First-principles data

crystal	space group	system	expt.	method	remark	result
orthorhombic CsPbBr3	Pnma	-	-	RPBE	-	C$_{33}$ 19.9 GPa; C$_{44}$ 5.1 GPa; C$_{66}$ 5.7 GPa
Ca5(PO4)3F	P63/m	-	a = 9.38, c = 6.86 Å (apatite)	HSEsol	-	lattice parameter a 9.302 Å; c lattice constant 6.814 Å
CsBiGeS$_4$	P2$_1$/c, No. 14	-	-	HSEsol	-	enthalpy of formation -0.73 eV per atom
HgF$_2$	Fm$\bar{3}$m, No. 225	-	formation enthalpy -405 kJ/mol (298 K)	PET-OMat (a learned potential that was trained on PBE), at its own relaxed structure and not DFT's	-	enthalpy of formation -1.39 eV per atom
CePt	Cmcm, No. 63	-	formation enthalpy -207.6 kJ/mol (298 K, high temperature calorimetry)	LDA	-	enthalpy of formation -0.94 eV per atom
AlAs	-	-	formation enthalpy -28 kcal/mol	revPBE+D3	-	enthalpy of formation -0.36 eV per atom
Cs$_3$Cu$_2$I$_5$	Pnma, No. 62	geometry optimized at the r²SCAN+rVV10 level	optical gap 4.1 eV (300 K, lowest peak of the photoluminescence excitation spectrum)	an optimally tuned hybrid with spin-orbit coupling	-	theoretical minimum direct band gap 5.29 eV
CdP$_4$	P2$_1$/c, No. 14	-	volume 20.67 Å³/atom (diffraction)	revPBE+D3	-	atomic volume 19.5 Å³/atom
BaSm$_2$ZnO$_5$	Pnma, No. 62	-	-	r²SCAN	of the electrons alone, at long wavelengths	optical index n 2.08; optical birefringence 0.0282
CdI2-type CoBr$_2$	-	-	-	rev-vdW-DF2	-	effective isotropic shear modulus μ 11.0 GPa; Young's modulus (isotropic average) 28.6 GPa; ν (polycrystalline) 0.305; C$_{11}$ 57.8 GPa; C$_{12}$ 29.2 GPa; C$_{13}$ 10.0 GPa
K$_2$CuNbS$_4$	Fddd, No. 70	-	-	BEEF-vdW	-	enthalpy of formation -1.11 eV per atom
Ba$_3$Sr$_2$Ti$_5$O$_{15}$	C2/m, No. 12	-	Ba0.6Sr0.4TiO3 (alloy, Pm-3m): refractive index 2.2 (film, at 790 nm)	B3LYP	of the electrons alone, at long wavelengths	optical index n 2.33; optical birefringence 0.00341
C15 ZrV2	Fd-3m	-	a = 7.416 Å (MgCu2 type)	BLYP	-	lattice parameter a 7.426 Å
UO$_2$	Fm$\bar{3}$m, No. 225	-	volume 13.63 Å³/atom (diffraction)	r2SCAN+D3	-	atomic volume 13.5 Å³/atom
pyrochlore Y2Ti2O7	Fd-3m	-	-	HSEsol	-	theoretical minimum direct band gap 4.57 eV
CsInCl$_3$	I4/m, No. 87	-	-	PBE	-	enthalpy of formation -1.50 eV per atom
Sr(OH)$_2$	Pnma, No. 62	-	formation enthalpy -968.89 kJ/mol (single crystal, 298.15 K, evaluated value, derived via liquid data, dissociation pressure)	BLYP	-	enthalpy of formation -1.88 eV per atom
Fe3Si	Fm-3m	-	formation enthalpy -93.8 kJ/mol (298 K)	rev-vdW-DF2	-	enthalpy of formation -0.32 eV per atom
olivine Tm$_2$ZnS$_4$	-	-	-	BLYP	-	enthalpy of formation -1.80 eV per atom
IrO2	P42/mnm	-	formation enthalpy -240.16 kJ/mol (298 K)	revTPSS	-	enthalpy of formation -0.72 eV per atom
Mo3Sb7	Im-3m	-	-	revPBE	-	net spin moment 0.00 μB per atom
alpha-Cd$_3$P$_2$	-	-	formation enthalpy -120 kJ/mol, or -0.24 eV/atom (298 K, thermochemical tables)	SCAN	-	enthalpy of formation -0.11 eV per atom
Sm2O3	C2/m	-	formation enthalpy -1823 kJ/mol (monoclinic, 298 K)	BEEF-vdW, with its ensemble's spread	-	enthalpy of formation -3.44 eV per atom
C15 CaAl$_2$	Fd$\bar{3}$m, No. 227	-	formation enthalpy -100 kJ/mol	B3LYP	-	enthalpy of formation -0.42 eV per atom
C-type Sc$_2$O$_3$	-	-	electronic permittivity 3.96 (square of refractive index)	r²SCAN	-	high-frequency dielectric constant 4.26
3R-ZrCl$_2$	-	-	ZrCl2 (phase not stated): formation enthalpy -502 kJ/mol (298.15 K)	r2SCAN+D4	-	enthalpy of formation -2.02 eV per atom
CaZn$_2$N$_2$	P$\bar{3}$m1, No. 164	-	a = 3.464, c = 6.01 Å (powder X-ray diffraction)	LAK	-	lattice parameter a 3.483 Å; c lattice constant 6.020 Å
brown phase BaNd$_2$CuO$_5$	-	-	-	HSE06	4f levels left out	theoretical E$_{gap}$ 3.60 eV
Rb2CuCl4	Cmce	-	-	BLYP	-	theoretical minimum direct band gap 1.18 eV
TiBr$_4$	Pa$\bar{3}$, No. 205	-	volume 35.67 Å³/atom (diffraction)	MS2	-	atomic volume 40.2 Å³/atom
LiMnPO4	Pnma	-	ordered moment 4.29 μB (olivine, for Mn)	r2SCAN0	-	Mn spin magnetic moment m$_s$ 4.28 μB
CsSbSe$_2$	P2$_1$/c, No. 14	-	-	r2SCANh	-	lattice parameter a 7.868 Å; lattice constant b 10.312 Å; c lattice constant 7.430 Å; lattice angle β 101.61 °